Hf-Pt-Pd-Zn compound HfPtPdZn (I-4m2, No. 119)
functional: DFT (PBEsol)
remark: without LO-TO splitting
top zone-centre optical mode: 188 cm⁻¹

B4P3Sb (Amm2, No. 38)
functional: DFT (r2SCAN)
remark: without LO-TO splitting
top zone-centre optical mode: 789 cm⁻¹

GeTiO4 (Cc, No. 9)
functional: SevenNet-0 (machine-learned potential)
remark: without LO-TO splitting
top zone-centre optical mode: 983 cm⁻¹

Ti-Nb-V-Fe compound Ti2NbV2Fe (C2/m, No. 12), under biaxial strain of -4.5% in the (100) plane, other dimensions fixed
functional: hybrid DFT (HSE06)
remark: without LO-TO splitting
top zone-centre optical mode: 454 cm⁻¹

CdHg5S2Te4 (P3m1)
functional: N12
remark: without LO-TO splitting
top zone-centre optical mode: 256 cm⁻¹

ordered Mg0.8Hg0.2S0.2Se0.8 (R3m, No. 160)
functional: DFT (PBEsol)
remark: without LO-TO splitting
top zone-centre optical mode: 358 cm⁻¹

NaCl-type SrO, shear strain of +1.2% between the [001] and [110] directions
functional: sX-LDA
remark: without LO-TO splitting
top zone-centre optical mode: 241 cm⁻¹
expt.: unstrained SrO (Fm-3m): highest zone-centre phonon 227 cm⁻¹ (infrared dielectric response)

CdSnO2 (I-42d), on the lattice of CdZnO2
functional: MACE-MPA-0 (machine-learned potential)
remark: without LO-TO splitting
top zone-centre optical mode: 489 cm⁻¹

K2NiF4-type Ba2ZrO4, under biaxial strain of -4.5% in the (001) plane, other dimensions fixed
functional: DFT (r2SCAN)
remark: without LO-TO splitting
top zone-centre optical mode: 679 cm⁻¹

BCl (P4_2/nmc, No. 137), at 0.5 GPa
functional: DFT (LDA)
remark: without LO-TO splitting
top zone-centre optical mode: 1402 cm⁻¹
expt.: BCl (P42/nmc) at ambient pressure: highest zone-centre phonon 1302 cm⁻¹ (Raman and infrared spectroscopy)

Bi3InS6 (bismuth indium sulfide) (R3m, No. 160)
functional: rVV10
remark: without LO-TO splitting
top zone-centre optical mode: 259 cm⁻¹

Ti-W-In compound Ti3WIn2 (P4/mmm, No. 123)
functional: PET-MAD-S 1.6 (machine-learned potential)
remark: without LO-TO splitting
top zone-centre optical mode: 280 cm⁻¹

Hf-In-Sn compound HfInSn (Cmcm, No. 63)
functional: DFT (PBEsol)
remark: without LO-TO splitting
top zone-centre optical mode: 181 cm⁻¹

RuRh2Pt (I-4m2), +0.5% uniaxial strain along [001]
functional: hybrid DFT (HSE06)
remark: without LO-TO splitting
top zone-centre optical mode: 219 cm⁻¹

CuHg2InS4 (copper mercury indium sulfide) (Cm, No. 8)
functional: DFT (PBEsol)
remark: without LO-TO splitting
top zone-centre optical mode: 313 cm⁻¹

YSc3O8 (Cm), +0.8% biaxial strain in the (010) plane
functional: DFT (PBEsol)
remark: without LO-TO splitting
top zone-centre optical mode: 927 cm⁻¹

V2Ir3 (I4/mmm)
functional: DFT (r2SCAN)
remark: without LO-TO splitting
top zone-centre optical mode: 283 cm⁻¹

MgCu2HfTe4 (magnesium copper hafnium telluride) (I-42m, No. 121), (001) plane strained biaxially by -3%
functional: DFT (PBEsol)
remark: without LO-TO splitting
top zone-centre optical mode: 260 cm⁻¹

Ga2AlAs3 (gallium aluminum arsenide) (I-4m2, No. 119), at 1 GPa
functional: DFT (PBEsol)
remark: without LO-TO splitting
top zone-centre optical mode: 378 cm⁻¹

Mo-Ni-Al compound MoNiAl2 (Fm-3m, No. 225), (001) plane strained biaxially by +2%
functional: HSE03
remark: without LO-TO splitting
top zone-centre optical mode: 321 cm⁻¹

orthorhombic tridymite (SiO2) (C222_1, No. 20), under uniaxial strain of +1.6% in the [100] direction
functional: DFT (PBEsol)
remark: without LO-TO splitting
top zone-centre optical mode: 1235 cm⁻¹
expt.: unstrained SiO2 (P42/mnm): highest zone-centre phonon 966.2 cm⁻¹ (Raman)

V-Pt-Ni compound VPtNi (P-6m2, No. 187)
functional: hybrid DFT (HSE06)
remark: without LO-TO splitting
top zone-centre optical mode: 275 cm⁻¹

AlVO4 (aluminum vanadium oxide) (F-43m, No. 216)
functional: hybrid DFT (HSE06)
remark: without LO-TO splitting
top zone-centre optical mode: 1079 cm⁻¹

MgCu4P2 (P42/mnm), -2.4% biaxial strain in the (001) plane, other dimensions held
functional: DFT (r2SCAN)
remark: without LO-TO splitting
top zone-centre optical mode: 396 cm⁻¹